First-principles data

| compound | symmetry | case | theory | remark | result | measured |
|---|---|---|---|---|---|---|
| MoSSe | P-6m2 | - | B3LYP | - | calculated band gap 1.52 eV | MoSSe (P3m1): optical gap = 1.68 eV (film, 1 layer, photoluminescence) |
| Ga2AlPAs2 | I-4m2 | under biaxial strain of +2% in the (001) plane | HSE06@PBE | - | calculated band gap 1.51 eV | - |
| NiCoPtAl3 | P4mm | - | PET-OMat-S (machine-learned potential) | - | shear modulus (Hill average) 64.22 GPa; Young's modulus (Hill average) 171.3 GPa; elastic constant C11 235.2 GPa; elastic constant C12 121.7 GPa; elastic constant C13 157.2 GPa; elastic constant C33 200.6 GPa | - |
| MoVSTe3 | P3m1 | - | r²SCAN+rVV10 | - | density of states within about 0.2 eV of the Fermi level 0.200 states/eV per atom; spin polarisation near the Fermi level 43.28 %; largest spin moment on one atom 1.132 μB | - |
| NaAgCl2 | P4/mmm | - | PET-OMat-S (machine-learned potential) | - | bulk modulus 32 GPa | - |
| PbSi2Ge3 | Cm | - | PET-OMAD-S (machine-learned potential) | without LO-TO splitting | highest zone-center phonon frequency 375 cm-1 | - |
| HfSSe | - | isolated sheet | DFT (PBE) | - | mean in-plane Young's modulus of the sheet 71.53 N/m | - |
| La2PbSnO6 | I4/m | - | MACE-MPA-0 (machine-learned potential) | - | volume 15.8 Å³/atom | - |
| YInSc5N7 | Cm | under biaxial strain of +2% in the (001) plane | PET-OMAD-S (machine-learned potential) | - | volume 12.1 Å³/atom | - |
| HfSiC2 | Pm | - | DFT (PBE) | - | mean electron effective mass 0.79 m_e | - |
| Li2NbBiO6 | R3 | - | MACE-MPA-0 (machine-learned potential) | - | formation energy -1.96 eV/atom | - |
| HfNbN2 | C2/m | ε_[100] = +2.4%, uniaxial | r2SCAN meta-GGA | - | calculated band gap 0.00 eV | - |
| zinc-blende SnC | - | - | SevenNet-0 (machine-learned potential) | - | shear modulus (Hill average) 73.45 GPa; Young's modulus (Hill average) 190.7 GPa; elastic constant C11 220.7 GPa; elastic constant C12 125.3 GPa; elastic constant C44 98.15 GPa; Poisson's ratio (Hill average) 0.298 | - |
| Cs2CdSe2O6 | R-3m | +1.5% (10-10) biaxial strain, out-of-plane dimension fixed | PET-OMat-S (machine-learned potential) | - | energy relative to the unstrained cell 1.873 meV/atom; mean in-plane stress, positive in tension 0.946 GPa | - |
| FeAl | Pm-3m | under biaxial strain of -1% in the (001) plane | CHGNet 0.3.0 (machine-learned potential) | - | volume 11.7 Å³/atom | unstrained FeAl (Pm-3m): volume = 12.32 Å³/atom (diffraction) |
| Sn3N4 | I-43d | - | DFT (PBEsol) | - | Poisson's ratio (Hill average) 0.277; Vickers hardness (empirical estimate) 6.052 GPa | Sn3N4 (Fd-3m): Vickers hardness = 11 GPa (load 1 N) |
| ordered WSe0.25Te1.75 | P3m1 | under biaxial strain of -2% in the (0001) plane | HSE06@PBE | - | calculated band gap 1.00 eV | - |
| HfNbCN | P4/mmm | - | DFT (PBE) | - | formation energy -1.06 eV/atom | - |
| MgZn3S4 | P3m1 | -0.75% biaxial strain in the (0001) plane | DFT (PBEsol) | - | lattice constant a 3.803 Å; lattice constant c 12.65 Å; density 3.654 g/cm³; mean distance to the nearest neighbour 2.327 Å; shortest distance from Mg to its first shell of neighbours 2.385 Å; longest distance from Mg to its first shell of neighbours 2.452 Å | - |
| CuPt-ordered InGaAs2 | R3m | - | PET-OMAD-S (machine-learned potential) | - | lowest optical phonon at the zone centre (negative if imaginary) 43.31 cm⁻¹ | - |
| MnFe2Al | I4/mmm | +1.5% biaxial strain in the (100) plane | r2SCAN meta-GGA | doubtful | highest zone-centre vibration of the computed cell 382.7 cm⁻¹; mean in-plane stress, positive in tension -6.765 GPa | - |
| ordered NbGa0.75Al0.25 | Pmmm | - | RPBE | - | formation energy -0.23 eV/atom | - |
| LaYSc2O6 | P-3m1 | under biaxial strain of +1.5% in the (0001) plane | DFT-LDA | - | energy relative to the unstrained cell 4.478 meV/atom; mean in-plane stress, positive in tension 3.550 GPa | - |
| BaSr2P2O8 | R-3m | +3% biaxial strain in the (0001) plane | SevenNet-l3i5+D3(BJ) (machine-learned potential) | - | energy relative to the unstrained cell 11.29 meV/atom; mean in-plane stress, positive in tension 4.257 GPa | - |
| ScGe2SbTe5 | P3m1 | under biaxial strain of +2% in the (0001) plane | rev-vdW-DF2 | - | strain normal to the (0001) plane -1.591 % | - |
| GaAlN2 | P3m1 | +1% biaxial strain in the (10-10) plane | DFT (PBEsol) | - | volume 11.1 Å³/atom | - |
| NaBaHfBiO6 | F-43m | - | r2SCAN meta-GGA | - | volume 14.3 Å³/atom | - |
| CoAuCu | P3m1 | at 10 GPa | DFT (PBEsol) | - | calculated band gap 0.00 eV | - |
| AuCuCoSn | P3m1 | - | vdW-DF-C09 | - | density of states within about 0.2 eV of the Fermi level 0.658 states/eV per atom; mean Fermi velocity 3.355 10⁵ m/s | - |
| MgCd2SeTe2 | P3m1 | - | revPBE+D3 | - | lowest optical phonon at the zone centre (negative if imaginary) 17.54 cm⁻¹ | - |
| Li2FeCoO4 | C2/m | - | AM05 | - | largest spin moment on one atom 3.770 μB | - |
| SnTiWTe6 | Cm | - | r2SCAN meta-GGA | doubtful: it includes the strain energy of another functional's geometry | formation energy -0.28 eV/atom | - |